DFT (PBE) gives ZrMoN2 (zirconium molybdenum nitride) (No. 166) (shear strain of +1.8% between the [11-20] and [0001] directions) a density of states N(E) averaged over approximately E_F ± 0.2 eV of 0.546 states/eV per atom, an average Fermi velocity of 4.739 10⁵ m/s, a strain energy of 2.140 meV per atom and a shearing stress (τ) of 3.428 GPa.
DFT-LDA predicts that 2H-vanadium diselenide (No. 194) has a density of states N(E) averaged over approximately E_F ± 0.2 eV of 0.732 states/eV per atom, a spin polarization around the Fermi energy of -19.10 % and a largest local magnetic moment (spin contribution) of 0.556 μB.
DFT (PBE) gives TiNbSe4 (titanium niobium selenide) (No. 115) (remark: doubtful) a density of states N(E) averaged over approximately E_F ± 0.2 eV of 0.704 states/eV per atom and a largest local magnetic moment (spin contribution) of 0.658 μB.
r2SCAN meta-GGA gives WPt3Si4 (tungsten platinum silicide) (No. 6) a density of states N(E) averaged over approximately E_F ± 0.2 eV of 0.399 states/eV per atom.
AM05 predicts that ZrVN2 (zirconium vanadium nitride) (No. 187) (at the lattice parameters of ZrTiN2) has a density of states N(E) averaged over approximately E_F ± 0.2 eV of 0.646 states/eV per atom.
WC gives Ga2NP (No. 156) ((0001) plane strained biaxially by +1%) a density of states N(E) averaged over approximately E_F ± 0.2 eV of 0.086 states/eV per atom.
r2SCAN meta-GGA predicts that Sr2PbNbO6 (strontium lead niobium oxide) (No. 225) has a density of states N(E) averaged over approximately E_F ± 0.2 eV of 0.178 states/eV per atom.
DFT (PBEsol) predicts that La2NiTiS6 (lanthanum nickel titanium sulfide) (No. 225) has a density of states N(E) averaged over approximately E_F ± 0.2 eV of 0.314 states/eV per atom.
DFT (PBEsol) predicts that intermetallic CuSn3 (No. 12) (at p = 4 GPa) has a density of states N(E) averaged over approximately E_F ± 0.2 eV of 0.437 states/eV per atom.
DFT (PBEsol) predicts that Zr7V (P-6m2) has a density of states N(E) averaged over approximately E_F ± 0.2 eV of 0.987 states/eV per atom, a spin polarization around the Fermi energy of 10.13 % and a largest local magnetic moment (spin contribution) of 1.212 μB.
RPBE gives AuIn2 (I4/mmm) a density of states N(E) averaged over approximately E_F ± 0.2 eV of 0.395 states/eV per atom and an average Fermi velocity of 12.27 10⁵ m/s.
DFT (PBE) gives WB4 (Immm) (-1.5% biaxial strain in the (001) plane) a density of states N(E) averaged over approximately E_F ± 0.2 eV of 0.089 states/eV per atom.
DFT (PBEsol) predicts that intermetallic WRuIr2 (No. 25) ([001] axis strained uniaxially by -1%) has a density of states N(E) averaged over approximately E_F ± 0.2 eV of 0.600 states/eV per atom, an average Fermi velocity of 4.964 10⁵ m/s, a strain energy of 2.736 meV per atom and a uniaxial tensile stress (negative in compression) of -5.728 GPa.
DFT-LDA predicts that HfZrN2 (hafnium zirconium nitride) (No. 123) has a density of states N(E) averaged over approximately E_F ± 0.2 eV of 0.319 states/eV per atom and an average Fermi velocity of 9.877 10⁵ m/s.
DFT (PBEsol) gives TaGe2 (I4/mmm) (at 9 GPa) a density of states N(E) averaged over approximately E_F ± 0.2 eV of 0.480 states/eV per atom.
PW91 gives face-centered cubic nickel a density of states N(E) averaged over approximately E_F ± 0.2 eV of 1.603 states/eV per atom, an average Fermi velocity of 2.905 10⁵ m/s, a spin polarization around the Fermi energy of -78.68 % and a largest local magnetic moment (spin contribution) of 0.617 μB. Experiment gives Ni (Fm-3m) an ordered moment of 0.6 μB (for Ni, reduced to saturation at 0 K).